Calculated properties

FeCo₃Au₃ (space group Cm, No. 8) (+1.5% uniaxial strain along [100]) was studied in DFT (PBEsol), where its near-Fermi-level density of states (DOS, window half-width ≈ 0.2 eV) equals 0.843 states/eV per atom, its spin polarisation near the Fermi level equals -61.11 %, its maximum site-projected spin moment equals 2.743 μ_B, its strain energy equals 0.808 meV per atom and its uniaxial stress σ (positive in tension) equals 1.266 GPa.

Within hybrid DFT (HSE06), InAl₂C (space group P6₃/mmc, No. 194) is found to have a near-Fermi-level density of states (DOS, window half-width ≈ 0.2 eV) of 0.116 states/eV per atom.

Within OFR2, Ni₂CoTaO₆ (space group R3, No. 146) is found to have a near-Fermi-level density of states (DOS, window half-width ≈ 0.2 eV) of 0.497 states/eV per atom, a spin polarisation near the Fermi level of -64.39 % and a maximum site-projected spin moment of 2.751 μ_B.

Within DFT (LDA), Ta₄Ni (space group I4/m, No. 87) (on the lattice of Ta4Pd) is found to have a near-Fermi-level density of states (DOS, window half-width ≈ 0.2 eV) of 1.135 states/eV per atom.

Within AM05, SrPt₃B (space group P4mm, No. 99) (on the lattice of CaPt3B) is found to have a near-Fermi-level density of states (DOS, window half-width ≈ 0.2 eV) of 0.342 states/eV per atom.

Within vdW-DF2, Fe₃CoPdMn (space group P3m1, No. 156) (at 20 GPa) is found to have a near-Fermi-level density of states (DOS, window half-width ≈ 0.2 eV) of 1.173 states/eV per atom, a spin polarisation near the Fermi level of -19.20 % and a maximum site-projected spin moment of 2.933 μ_B.

Within DFT (LDA), CrIrTe (space group Cmcm, No. 63) is found to have a near-Fermi-level density of states (DOS, window half-width ≈ 0.2 eV) of 0.412 states/eV per atom.

SrMgAg₂In₂ (space group P-3m1, No. 164) was studied in DFT (PBEsol), where its near-Fermi-level density of states (DOS, window half-width ≈ 0.2 eV) equals 0.428 states/eV per atom.

Within DFT (PBEsol), EuNiSi₃ (space group I4mm, No. 107) (on the lattice of EuNiGe3) (remark: doubtful: the average over energy may be far from the value at the Fermi level itself, and can even change the other way) is found to have a near-Fermi-level density of states (DOS, window half-width ≈ 0.2 eV) of 0.691 states/eV per atom and a spin polarisation near the Fermi level of 53.38 %.

HfPdAg (space group I4mm, No. 107) (+1% uniaxial strain along [110]) was studied in optPBE-vdW, where its near-Fermi-level density of states (DOS, window half-width ≈ 0.2 eV) equals 0.395 states/eV per atom, its mean carrier speed at the Fermi energy equals 5.173 10⁵ m/s, its strain energy equals 1.131 meV per atom and its uniaxial stress σ (positive in tension) equals 2.084 GPa.

Within DFT (PBEsol), BaAg₂SnSe₄ (space group I-42m, No. 121) is found to have a near-Fermi-level density of states (DOS, window half-width ≈ 0.2 eV) of 0.034 states/eV per atom.

Within r2SCAN+rVV10, Re₂SSeTe₂ (space group P3m1, No. 156) is found to have a near-Fermi-level density of states (DOS, window half-width ≈ 0.2 eV) of 0.853 states/eV per atom.

Ca2HfNb3Ir4 (space group C222) (at 2 GPa) was studied in DFT (PBEsol), where its near-Fermi-level density of states (DOS, window half-width ≈ 0.2 eV) equals 0.382 states/eV per atom.

CoPtCu₅ (space group R3m, No. 160) was studied in DFT (PBEsol), where its near-Fermi-level density of states (DOS, window half-width ≈ 0.2 eV) equals 0.521 states/eV per atom, its spin polarisation near the Fermi level equals -35.91 % and its maximum site-projected spin moment equals 1.615 μ_B.

AuCu2GeTe4 (space group I-42m) (+2% biaxial strain in the (001) plane) was studied in DFT (LDA), where its near-Fermi-level density of states (DOS, window half-width ≈ 0.2 eV) equals 0.504 states/eV per atom.

Within DFT (PBEsol), Bi2RuFeO6 (space group P4/mmm) is found to have a near-Fermi-level density of states (DOS, window half-width ≈ 0.2 eV) of 0.459 states/eV per atom, a spin polarisation near the Fermi level of -49.15 % and a maximum site-projected spin moment of 3.326 μ_B.

SrRuO3 (space group I4/mcm) (+2.4% biaxial strain in the (100) plane, other dimensions held) was studied in vdW-DF-C09, where its near-Fermi-level density of states (DOS, window half-width ≈ 0.2 eV) equals 0.545 states/eV per atom, its spin polarisation near the Fermi level equals -18.31 % and its maximum site-projected spin moment equals 1.155 μ_B. Measurements on unstrained SrRuO3 (Pnma) find an ordered moment of 1.4 μB (for Ru, neutron powder diffraction).

Within DFT (PBEsol), Ti₂Pd₃NiGe₃ (space group Amm2, No. 38) (-2.25% biaxial strain in the (001) plane) is found to have a near-Fermi-level density of states (DOS, window half-width ≈ 0.2 eV) of 0.930 states/eV per atom, a strain energy of 12.46 meV per atom and a ⟨σ∥⟩ (tension positive) of -5.730 GPa.

Pd₂PtAuZn (space group Cmcm, No. 63) was studied in DFT (r2SCAN), where its near-Fermi-level density of states (DOS, window half-width ≈ 0.2 eV) equals 0.554 states/eV per atom.

Within optB88-vdW, Zn5Sc3 (space group Cmmm) is found to have a near-Fermi-level density of states (DOS, window half-width ≈ 0.2 eV) of 0.499 states/eV per atom.

Within DFT (LDA), Pd4In3Sn2Sb (space group P3m1) is found to have a near-Fermi-level density of states (DOS, window half-width ≈ 0.2 eV) of 0.358 states/eV per atom.

ScPd5Al4 (space group P4/mmm) was studied in DFT (LDA), where its near-Fermi-level density of states (DOS, window half-width ≈ 0.2 eV) equals 0.446 states/eV per atom.

Nb2IrGa3 (space group R-3m) was studied in DFT (r2SCAN), where its near-Fermi-level density of states (DOS, window half-width ≈ 0.2 eV) equals 0.555 states/eV per atom.

Within DFT (r2SCAN), K₂Au (space group P6/mmm, No. 191) (on the lattice of K2Cu) is found to have a near-Fermi-level density of states (DOS, window half-width ≈ 0.2 eV) of 0.372 states/eV per atom, a mean carrier speed at the Fermi energy of 6.491 10⁵ m/s, a C11 of 9.06 GPa, a C12 of 19.05 GPa, a C13 of 0.98 GPa and a C33 of 24.23 GPa.

In₂SiSTe₂ (space group P3m1, No. 156) was studied in r2SCAN+SOC, where its near-Fermi-level density of states (DOS, window half-width ≈ 0.2 eV) equals 0.235 states/eV per atom.

Ti₄C₃O (space group R-3m, No. 166) was studied in hybrid DFT (HSE06), where its near-Fermi-level density of states (DOS, window half-width ≈ 0.2 eV) equals 0.282 states/eV per atom.

IrNi6Au (space group P4/mmm) was studied in HSE12, where its near-Fermi-level density of states (DOS, window half-width ≈ 0.2 eV) equals 0.278 states/eV per atom, its spin polarisation near the Fermi level equals -34.86 % and its maximum site-projected spin moment equals 1.097 μ_B.

Within DFT (PBEsol), Nb₃Cu (space group Cmmm, No. 65) (on the lattice of V3Cu) is found to have a near-Fermi-level density of states (DOS, window half-width ≈ 0.2 eV) of 0.480 states/eV per atom, a mean carrier speed at the Fermi energy of 6.149 10⁵ m/s, a shear modulus (VRH average) of 135.6 GPa, a Hill-averaged Young's modulus of 369.0 GPa, a Voigt-Reuss-Hill Poisson ratio ν_VRH of 0.361 and a vL (polycrystal) of 7.403 km/s.

BeCu₂PbS₄ (space group I-42m, No. 121) was studied in mBEEF, where its near-Fermi-level density of states (DOS, window half-width ≈ 0.2 eV) equals 0.345 states/eV per atom.

PbSiGe₂ (space group Amm2, No. 38) (-1.6% uniaxial strain along [100]) was studied in WC, where its near-Fermi-level density of states (DOS, window half-width ≈ 0.2 eV) equals 0.093 states/eV per atom.

Within vdW-DF-cx, Rh5Ge (space group C2/m) (at 9 GPa) is found to have a near-Fermi-level density of states (DOS, window half-width ≈ 0.2 eV) of 1.126 states/eV per atom.

Within OFR2, TiAl₇ (space group Fm-3m, No. 225) (+2% biaxial strain in the (001) plane) is found to have a near-Fermi-level density of states (DOS, window half-width ≈ 0.2 eV) of 0.639 states/eV per atom, a strain energy of 5.673 meV per atom and a ⟨σ∥⟩ (tension positive) of 2.867 GPa.